Calculated properties

According to HSE06, GaAl3Sb3As (space group Pmm2) (+1.5% (100) biaxial strain) (remark: without LO-TO splitting) has an ω_max(Γ) of 343 1/cm. According to r2SCAN, BaPb3S4 (space group Cmmm) (+1.6% [010] uniaxial strain) (remark: without LO-TO splitting) has an ω_max(Γ) of 249 1/cm. According to HSE06, K2CaPbO4 (space group P2/m) (remark: without LO-TO splitting) has an ω_max(Γ) of 491 1/cm. According to r2SCAN, Ba2ZrGeO6 (space group Fm-3m) (remark: without LO-TO splitting) has an ω_max(Γ) of 753 1/cm. According to PET-OMAD-S (machine-learned potential), Nb5Ti (space group C2/m) (remark: without LO-TO splitting) has an ω_max(Γ) of 185 1/cm. According to PBEsol, TiIr5P (space group P4/mmm) (fixed TiPt5P cell) (remark: without LO-TO splitting) has an ω_max(Γ) of 306 1/cm. At the PBEsol level, BaCd2F6 (space group Immm) (remark: without LO-TO splitting) shows an ω_max(Γ) of 374 1/cm. According to PET-OMat-S (machine-learned potential), HfNbC2 (space group R3m) (remark: without LO-TO splitting) has an ω_max(Γ) of 663 1/cm. At the r2SCAN level, WRuCoIr (space group Pmmm) (remark: without LO-TO splitting) shows an ω_max(Γ) of 221 1/cm. According to PBEsol, Sc2S2Te (space group P-3m1) (remark: without LO-TO splitting) has an ω_max(Γ) of 316 1/cm. According to PBEsol, CsI (space group P63/mmc) (remark: without LO-TO splitting) has an ω_max(Γ) of 68 1/cm. As measured, CsI (Pm-3m) has a highest zone-centre phonon of 63.7 cm⁻¹ (give or take 1.7). According to PBEsol, LaBiAl2O6 (space group R3) (+1% (0001) biaxial strain) (remark: without LO-TO splitting) has an ω_max(Γ) of 716 1/cm. According to PBEsol, BeHg3S2Se2 (space group Fmm2) (-1% biaxial strain in the (001) plane) (remark: without LO-TO splitting) has an ω_max(Γ) of 524 1/cm. According to PBEsol, NbRu3 (space group P63/mmc) (fixed VRu3 cell) (remark: without LO-TO splitting) has an ω_max(Γ) of 268 1/cm. According to PBEsol, Ta4Re (space group R-3m) (remark: without LO-TO splitting) has an ω_max(Γ) of 192 1/cm. At the PET-MAD-S 1.6+D3(BJ) (machine-learned potential) level, CdZn3Se2Te2 (space group Cm) (+1.2% (001) biaxial strain) (remark: without LO-TO splitting) shows an ω_max(Γ) of 208 1/cm. At the r²SCAN+D3(BJ) level, I2Br (space group C2) (+3% [010] uniaxial strain) (remark: without LO-TO splitting) shows an ω_max(Γ) of 167 1/cm. According to PBEsol, BaZrN2 (space group I-42d) (remark: without LO-TO splitting) has an ω_max(Γ) of 776 1/cm. According to PBEsol, CaPdAu4 (space group F-43m) (remark: without LO-TO splitting) has an ω_max(Γ) of 237 1/cm. According to optB88-vdW, SnHgSeTe (space group P-6m2) (remark: without LO-TO splitting) has an ω_max(Γ) of 136 1/cm. According to PBEsol, In3Al2AsSb4 (space group R3m) (remark: without LO-TO splitting) has an ω_max(Γ) of 345 1/cm. According to rVV10, ordered In0.5Al0.5P (space group I-42d) (-1.5% (001) biaxial strain) (remark: without LO-TO splitting) has an ω_max(Γ) of 433 1/cm. At the SevenNet-0+D3(BJ) (machine-learned potential) level, O1-NiO2 (space group P-3m1) (+1.6% [1-100] uniaxial strain) (remark: without LO-TO splitting) shows an ω_max(Γ) of 523 1/cm. At the PBEsol level, B2CSe (space group I-42d) (remark: without LO-TO splitting) shows an ω_max(Γ) of 984 1/cm.